Simulation summary

Sr$_3$Mg$_2$Ag$_2$As$_4$ (P$\bar{3}$m1)
functional: r2SCAN meta-GGA
volume: 25 Å³ per atom

YCo$_3$Si$_2$ (Imma)
functional: GGA-PBE
volume: 14 Å³ per atom

PdCu4Ni2 (P-1)
functional: GGA-PBEsol
volume: 12 Å³ per atom

NiTi (P31m), at 4 GPa
functional: GGA-PBEsol
volume: 13 Å³ per atom
experiment: NiTi (P21/m) at ambient pressure: volume = 13.68 Å³/atom (diffraction)

Ge$_7$C (P$\bar{4}$3m), +0.8% equibiaxial strain in (111)
functional: GFN1-xTB (tight binding)
volume: 21 Å³ per atom

Pt3SiGe4 (Pm)
functional: HSE06 hybrid DFT
volume: 18 Å³ per atom

zinc silicate-II, at a pressure of 5 GPa
functional: rigid-ion Morse (force field)
volume: 11 Å³ per atom
experiment: Zn2SiO4 (R-3) at ambient pressure: volume = 12.42 Å³/atom (diffraction)

MgCdHg$_4$Se$_2$Te$_4$ (C2)
functional: MACE-MPA-0+D3(BJ) (machine-learned potential)
remark: doubtful: it relaxed to a cell whose proportions differ from the given one's by over 8%
volume: 29 Å³ per atom

ZnRh$_7$ (Fm$\bar{3}$m)
functional: GFN1-xTB (tight binding)
volume: 14 Å³ per atom

Cs$_2$SiS$_3$ (C2/m)
functional: GGA-PBEsol
volume: 32 Å³ per atom

silver tetracyanoborate (P$\bar{4}$3m), -1.6% equibiaxial strain in (001)
functional: DFT-LDA
volume: 18 Å³ per atom

CoRhAs$_2$ (Pmn2$_1$)
functional: mBEEF
volume: 14 Å³ per atom

C$_6$H$_{16}$I$_2$N$_2$Pd (C2/c), at a pressure of 2 GPa
functional: rVV10
volume: 10 Å³ per atom
experiment: C6H16I2N2Pd (C2/c) at ambient pressure: volume = 10.84 Å³/atom (100 K, diffraction)

Rb2TeI6 (Fm-3m)
functional: SCAN
volume: 45 Å³ per atom

CuBiO2 (Pma2), at 10 GPa
functional: DFT-LDA
volume: 13 Å³ per atom

TaVGe (Imma), -1.6% strain applied along the [100] axis
functional: PET-OMat-S (machine-learned potential)
volume: 15 Å³ per atom